Computed values

We ran RPBE on hexagonal TiTaAlC (space group P-6m2, no. 187) (remark: doubtful: it includes the strain energy of another functional's geometry) and found that its formation energy from the elements is -0.69 eV per atom.
We ran GFN1-xTB (tight binding) on tetragonal RuCo2NiSi8 (space group P4/mmm, no. 123) (pressure: 4 GPa) and found that its average volume per atom is 14.3 Å³/atom.
We ran DFT-PBE on orthorhombic CoPd4Al2 (space group Pnma, no. 62) and found that its formation energy from the elements is -0.59 eV per atom.
We ran DFT (r2SCAN) on rhombohedral ScInN2 (space group R-3m, no. 166) and found that its bulk modulus K is 200 GPa.
We ran DFT-PBE on monoclinic W4Hf3Si5 (space group Cm, no. 8) and found that its average volume per atom is 16.8 Å³/atom.
We ran DFT-PBE on rhombohedral LiNbS3 (space group R3c, no. 161) and found that its frequency of the lowest Γ-point optical mode (negative values denote imaginary frequencies) is 75.31 cm⁻¹.
When NaH (space group Fm-3m) (-0.75% biaxial strain in the (001) plane) is calculated with HSE06@PBE, the computed direct band gap is 5.839 eV.
We ran DFT-PBEsol on w-BN (space group P63mc) (-2.4% uniaxial strain along [1-100]) and found that its computed direct band gap is 8.066 eV. Measurements on BN (hexagonal layered, P63/mmc) find a smallest direct gap of 6.36 eV (film, 300 K, photocurrent excitation spectroscopy).
We ran GW (G0W0@PBE) on löllingite (iron diarsenide) and found that its computed electronic band gap is 0.45 eV. In the lab, it shows a band gap of 0.22 eV.
When a sheet of HfZrBi2Br2 is calculated with MS2, the mean density of states in a window of roughly ±0.2 eV centred on EF is 0.496 states/eV per atom.
When TiAl (space group P-6m2) (+1% biaxial strain in the (0001) plane) is calculated with MEAM (force field), the average volume per atom is 17.0 Å³/atom.
When alpha-quartz germanium dioxide (space group P3221, no. 154) is calculated with rigid-ion Morse (force field), the average volume per atom is 16.6 Å³/atom. Experiment gives GeO2 (P3221) a volume of 13.54 Å³/atom (298 K, diffraction).
We ran MACE-MPA-0 (machine-learned potential) on cubic LaAl6 (space group Pm-3m, no. 221) (remark: without LO-TO splitting) and found that its ω_max(Γ) is 466 cm⁻¹.
We ran rVV10 on triclinic Sn4Ge4Te9S3 (space group P1, no. 1) and found that its unit cell dimension a is 7.769 Å, its unit-cell edge length b is 8.032 Å, its length of lattice vector c is 10.69 Å, its crystallographic density Dx is 5.152 g/cm^3 and its ⟨dNN⟩ is 2.576 Å.
We ran DFT-PBE on B1 scandium nitride ((001) in-plane biaxial strain of -2.25%) and found that its average volume per atom is 11.1 Å³/atom. Experiment gives unstrained ScN (Fm-3m) a volume of 11.46 Å³/atom (diffraction).
We ran DFT (r2SCAN) on monoclinic GeSi7 (space group Cm, no. 8) (pressure: 2 GPa) (remark: without LO-TO splitting) and found that its ω_max(Γ) is 521 cm⁻¹.
We ran revPBE on rock-salt hafnium nitride (space group Fm-3m, no. 225) and found that its mean density of states in a window of roughly ±0.2 eV centred on EF is 0.317 states/eV per atom, its average electron speed at the Fermi level is 10.52 10⁵ m/s, its GH is 149.8 GPa, its Young's modulus (Voigt–Reuss–Hill average) is 377.1 GPa, its elastic stiffness constant C11 is 560.3 GPa and its elastic stiffness constant C12 is 110.9 GPa. Experimentally, it has a shear modulus of 202 GPa (cubic), a Young's modulus of 464 GPa (NaCl type), a C11 of 679 GPa (rock salt) and a C12 of 119 GPa (rock salt).
We ran rSCAN on ZrTiSe4 (space group P-4m2) and found that its computed direct band gap is 0.334 eV.
When orthorhombic HfSnO4 (space group Cmmm, no. 65) (under biaxial strain of +1.6% in the (010) plane, other dimensions fixed) is calculated with DFT-PBEsol (remark: without LO-TO splitting), the ω_max(Γ) is 728 cm⁻¹.
We ran DFT-PBE on cryolite-type Na3ScCl6 (under biaxial strain of -2.4% in the (001) plane, other dimensions fixed) and found that its computed electronic band gap is 4.05 eV.
We ran DFT-PBEsol on monoclinic Cd2Bi2S4IBr (space group Cm, no. 8) ((001) in-plane biaxial strain of +1.2%) and found that its hole effective mass mh* harmonically averaged over directions is 1.087 m_e, its E_strained − E_unstrained is 1.381 meV per atom and its average of the two in-plane principal stresses (tension taken as positive) is 0.798 GPa.
When NiAs-type zirconium monotelluride is calculated with DFT-PBEsol (remark: doubtful), the average electron speed at the Fermi level is 3.499 10⁵ m/s.
We ran PBEsol+D3(BJ) on orthorhombic InGaAlAs3 (space group Imm2, no. 44) and found that its electron effective mass m* is 0.04 m_e.
We ran DFT (r2SCAN) on rhombohedral GaSc3O6 (space group R3, no. 146) ((0001) in-plane biaxial strain of -0.5%) and found that its E_strained − E_unstrained is 0.764 meV per atom and its average of the two in-plane principal stresses (tension taken as positive) is -1.964 GPa.
When tetragonal InGaN2 (space group P-4m2, no. 115) ((001) in-plane biaxial strain of -1%) is calculated with GW (G0W0@PBE), the computed electronic band gap is 0.71 eV. Measurements on In0.5Ga0.5N (alloy, wurtzite, P63mc) find a band gap of 1.75 eV (film, 295 K, optical absorption).
When hexagonal TaNbCo6 (space group P-6m2, no. 187) is calculated with MACE-MPA-0 (machine-learned potential), the average volume per atom is 12.2 Å³/atom.
We ran DFT-PBEsol on PbZnSe2 (space group R-3m) (on the lattice of PbCdSe2) and found that its mean density of states in a window of roughly ±0.2 eV centred on EF is 0.036 states/eV per atom, its elastic stiffness constant C11 is 52.99 GPa, its elastic stiffness constant C12 is 42.19 GPa, its elastic stiffness constant C13 is 28.08 GPa, its elastic stiffness constant C33 is 75.36 GPa and its elastic stiffness constant C44 is 14.89 GPa.
When cubic V6SiAs (space group Pm-3, no. 200) is calculated with DFT-PBEsol (remark: doubtful: it includes the strain energy of another functional's geometry), the formation energy from the elements is -0.51 eV per atom.
When orthorhombic TiF2Cl2 (space group Cmmm, no. 65) ((010) in-plane biaxial strain of +1%) is calculated with CHGNet 0.3.0+D3(BJ) (machine-learned potential), the E_strained − E_unstrained is 1.674 meV per atom and the average of the two in-plane principal stresses (tension taken as positive) is 1.122 GPa.
We ran EAM (force field) on hexagonal Fe2CoNi (space group P-6m2, no. 187) and found that its GH is 43.99 GPa, its Young's modulus (Voigt–Reuss–Hill average) is 119.9 GPa, its elastic stiffness constant C11 is 215.0 GPa, its elastic stiffness constant C12 is 156.5 GPa, its elastic stiffness constant C13 is 74.62 GPa and its elastic stiffness constant C33 is 276.1 GPa.
We ran DFT-PBEsol on Ba2BiNbO6 (space group P4/mmm) (at 6 GPa) and found that its volumetric strain is -4.181 %.
When monoclinic SnGe4Te5 (space group Cm, no. 8) is calculated with AM05, the computed direct band gap is 0.486 eV.